| formula | space group | system | functional | atomic volume [Å³ per atom] | measured |
|---|---|---|---|---|---|
| LiHoCdP2 | No. 156 | - | r²SCAN | 20 | - |
| MnCo2Al4 | R-3m | - | r²SCAN | 13 | - |
| SnWO5 | P1 | - | r²SCAN+rVV10 | 12 | - |
| Zr2W3B3 | No. 11 | - | r²SCAN | 13 | - |
| ThTiO4 | I41/a | - | r²SCAN | 13 | - |
| V2Mo2C3 | No. 12 | - | r²SCAN | 11 | - |
| Hg2W9O27 | No. 36 | - | HSE06 | 14 | - |
| Na4Mg4Pb3 | No. 12 | - | r²SCAN | 26 | - |
| KAl2SbO6 | C2/m | no spin | r²SCAN | 15 | - |
| ScIrS3 | No. 12 | - | r²SCAN+rVV10 | 19 | - |
| HfTiTa4Nb4Se16 | No. 156 | - | optB88-vdW | 21 | - |
| TcClF3 | No. 4 | - | r²SCAN+rVV10 | 17 | - |
| La2PtO5 | No. 12 | - | r²SCAN+rVV10 | 15 | - |
| AlGe4 | I41/a | - | r²SCAN | 23 | - |
| Mo2GaB2 | No. 65 | - | r²SCAN | 11 | - |
| zircon-type HfSiO4 | - | - | PBE0 | 11 | volume 10.73 Å³/atom (diffraction) |
| Ti3Ag2Ge3 | P1 | - | r²SCAN | 17 | - |
| Pd2Ir2S5 | No. 1 | - | r²SCAN+rVV10 | 17 | - |
| FeTiN | No. 129 | - | r²SCAN | 11 | - |
| CoAgSnGe2 | P3121 | - | r²SCAN | 18 | - |
| VSbO4Se | No. 4 | - | r²SCAN+U+rVV10 | 17 | - |
| Bi2SiTe5 | No. 12 | - | r²SCAN+rVV10 | 34 | - |
| NiSi3 | No. 166 | - | r²SCAN | 16 | - |
| Ti2VO5 | No. 9 | - | HSE06 | 11 | - |
| Ni3V2O8 | No. 64 | - | r²SCAN+U | 11 | volume 10.74 Å³/atom (diffraction) |
| In2SiSe5 | No. 2 | - | r²SCAN+rVV10 | 25 | - |
| Sn2O | No. 129 | - | r²SCAN+rVV10 | 21 | - |
| ZnGaSnSb3 | No. 3 | ISPIN = 1 | r²SCAN+rVV10 | 30 | - |
| ScCoNi3As4 | No. 25 | - | r²SCAN+rVV10 | 15 | - |
| CdSn2As2 | P4/mmm | - | r²SCAN+rVV10 | 25 | - |
| Ba11Ir3O18(O2)2 | No. 20 | - | r²SCAN | 16 | - |
| BaW2O7 | P21/c | - | r²SCAN | 14 | - |